DFT results

Q: What does DFT-PBEsol give for orthorhombic Al2 Ba1 Se2 Te2 [Pnc2]?
A: The volume per atom is 31 A^3/atom.

Task: estimate the DFT (r2SCAN) result for BaRh2Sb2 [I4/mmm].
Answer: volume per atom 25 A^3/atom

Q: What does rVV10 give for SnMgSe2 [P63mc]?
A: The volume per atom is 29 A^3/atom.

Experiment gives unstrained CdS (P63mc) a volume of 25.12 Å³/atom (diffraction).
Q: What does DFT (r2SCAN) give for greenockite (cadmium sulfide) (+0.5% uniaxial strain along [1-100])?
A: The volume per atom is 26 A^3/atom.

Task: estimate the PET-OMat-S (machine-learned potential) result for tetragonal Fe1 Pd1 Pt1 Ta1 [I4̄m2].
Answer: volume per atom 15 A^3/atom

In experiments on unstrained TaS2 (P63/mmc), the volume is 19.18 Å³/atom (diffraction).
Task: estimate the BEEF-vdW result for 2H-tantalum disulfide (-1.5% uniaxial strain along [11-20]).
Answer: volume per atom 21 A^3/atom

Q: What does r²SCAN+SOC give for orthorhombic Mo3 Ta1 [Cmcm]?
A: The volume per atom is 16 A^3/atom.

Task: estimate the hybrid DFT (HSE06) result for rhombohedral F6 Fr1 Os1 [R3̄m] (-2% biaxial strain in the (10-10) plane).
Answer: volume per atom 20 A^3/atom

Task: estimate the vdW-DF3-opt1 result for tetragonal Ga1 Mg4 Ni1 [I422].
Answer: volume per atom 18 A^3/atom

Task: estimate the DFT (r2SCAN) result for trigonal La1 Li1 S1 Te1 [P3m1].
Answer: volume per atom 30 A^3/atom

Q: What does hybrid DFT (HSE06) give for tetragonal Bi1 Hf1 Mg1 [P4/nmm]?
A: The volume per atom is 24 A^3/atom.

Task: estimate the PET-OMat-S (machine-learned potential) result for cubic Ir1 Li1 Sn1 Zr1 [F4̄3m].
Answer: volume per atom 17 A^3/atom

Q: What does SCAN0 give for tetragonal Br2 Cl4 Rb2 Ti1 [I4/mmm]?
A: The volume per atom is 29 A^3/atom.

Task: estimate the HSE03 result for tetragonal Al1 Cd1 Ir2 [P4/mmm].
Answer: volume per atom 15 A^3/atom

Task: estimate the PET-OMat-S (machine-learned potential) result for orthorhombic As1 Bi4 Ga3 In2 [Imm2].
Answer: volume per atom 34 A^3/atom

Q: What does WC give for tetragonal Au1 In1 [I4₁/amd]?
A: The volume per atom is 20 A^3/atom.

Task: estimate the DFT (r2SCAN) result for anti-CdI2-type dititanium oxide [P3̄m1].
Answer: volume per atom 12 A^3/atom

Q: What does DFT (r2SCAN) give for rhombohedral La4 Sc1 [R3̄m] (at 1.5 GPa)?
A: The volume per atom is 33 A^3/atom.

Q: What does HISS give for rhombohedral S1 Sc4 [R3̄m] (at 1 GPa)?
A: The volume per atom is 23 A^3/atom.

Experimentally, CsAu (Pm-3m) has a volume of 38.71 Å³/atom (diffraction).
Q: What does vdW-DF-cx give for orthorhombic cesium auride [Cmcm]?
A: The volume per atom is 37 A^3/atom.

Q: What does r²SCAN+D3(BJ) give for orthorhombic Pt6 Ta1 V1 [Cmmm]?
A: The volume per atom is 15 A^3/atom.

Task: estimate the vdW-DF2 result for La2RhAuC [P4/mmm].
Answer: volume per atom 24 A^3/atom

Task: estimate the optB88-vdW result for rhombohedral Br6 Cd1 Li2 Pb1 [R3].
Answer: volume per atom 28 A^3/atom

Q: What does HISS give for Y6Zn3AlGa2 [Immm]?
A: The volume per atom is 23 A^3/atom.

Task: estimate the MACE-MPA-0 (machine-learned potential) result for monoclinic Al4 Nb1 Ti3 [C2].
Answer: volume per atom 16 A^3/atom

Task: estimate the r²SCAN+SOC result for YMgB4 [P6/mmm] (1 + 1 superlattice).
Answer: volume per atom 11 A^3/atom

In experiments on SiSe2 (Ibam) at ambient pressure, the volume is 28.25 Å³/atom (diffraction).
Task: estimate the r²SCAN+D3(BJ) result for orthorhombic silicon diselenide [Ibam] (at 8 GPa).
Answer: volume per atom 22 A^3/atom

Experiment gives unstrained PdCu (Pm-3m) a volume of 13.34 Å³/atom (diffraction).
Q: What does PET-OMAD-S (machine-learned potential) give for B2 PdCu [Pm3̄m] (-1% biaxial strain in the (111) plane)?
A: The volume per atom is 13 A^3/atom.

Task: estimate the DFT-PBEsol result for tetragonal Mg2 Zn1 [I4/mcm].
Answer: volume per atom 19 A^3/atom

Task: estimate the r²SCAN+rVV10 result for tetragonal Ca1 Cu1 Ge2 Ru1 [I4̄m2].
Answer: volume per atom 17 A^3/atom

Task: estimate the r²SCAN+D3(BJ) result for rhombohedral Ga1 In1 La2 O6 [R3̄].
Answer: volume per atom 13 A^3/atom

Task: estimate the DFT (r2SCAN) result for BaSrNi4 [Immm].
Answer: volume per atom 21 A^3/atom